Q: What does r2SCAN give for SrAg2GeS4 [I222]?
A: The softest optical mode frequency at q = 0 (negative if unstable) is 53.74 cm-1.

Q: What does PBEsol give for intermetallic LaAg4Zn2 [No. 139]?
A: The softest optical mode frequency at q = 0 (negative if unstable) is 55.50 cm-1, the basal-plane ρe-ph at 300 K is 22.22 uOhm cm, the phonon-limited resistivity along the c axis at 300 K is 17.47 uOhm cm, the λep is 0.444 and the electron mean free path (EMFP) at 300 K is 6.788 nm.

Q: What does HSE06 give for BaAg2As2 (barium silver arsenide) [No. 123]?
A: The softest optical mode frequency at q = 0 (negative if unstable) is 73.57 cm-1.

Q: What does HSE06 give for intermetallic NbPt2 [No. 71] (+1.5% shear strain between [100] and [001])?
A: The softest optical mode frequency at q = 0 (negative if unstable) is 107.7 cm-1.

Task: estimate the PET-OMat-S (machine-learned potential) result for intermetallic Nb2TaMo3 [No. 99].
Answer: softest optical mode frequency at q = 0 (negative if unstable) 74.17 cm-1

Task: estimate the r2SCAN result for Hg2 Se4 Te1 Zn3 [No. 160] (+1% biaxial strain in the (0001) plane, other dimensions held).
Answer: softest optical mode frequency at q = 0 (negative if unstable) 18.16 cm-1

Task: estimate the PBEsol result for 2H-CuAlO2 [No. 194] (-3.6% biaxial strain in the (11-20) plane, other dimensions held).
Answer: softest optical mode frequency at q = 0 (negative if unstable) 39.89 cm-1, orientationally averaged electronic relative permittivity εr,∞ 5.858 and isotropically averaged refractive index n(λ → ∞) 2.420
As measured, unstrained CuAlO2 (R-3m) has an electronic permittivity of 3.6 (single crystal, along c, refractive index from interference fringes).

Q: What does HSE06 give for TiNbGaAl [Pmmm]?
A: The softest optical mode frequency at q = 0 (negative if unstable) is 169.3 cm-1.

Task: estimate the MACE-MPA-0 (machine-learned potential) result for V3Mo3Sn2 [R32].
Answer: softest optical mode frequency at q = 0 (negative if unstable) 66.92 cm-1

Task: estimate the SevenNet-l3i5 (machine-learned potential) result for VPbO2 (vanadium lead oxide) [No. 166] (-1% uniaxial strain along [11-20]).
Answer: softest optical mode frequency at q = 0 (negative if unstable) 47.91 cm-1

Q: What does HSE06 give for Al4 As3 Sb1 [No. 4]?
A: The softest optical mode frequency at q = 0 (negative if unstable) is 78.64 cm-1.

Task: estimate the r2SCAN+D3(BJ) result for Ag1 C1 N1 O1 [No. 63] (+0.8% biaxial strain in the (010) plane).
Answer: softest optical mode frequency at q = 0 (negative if unstable) 22.94 cm-1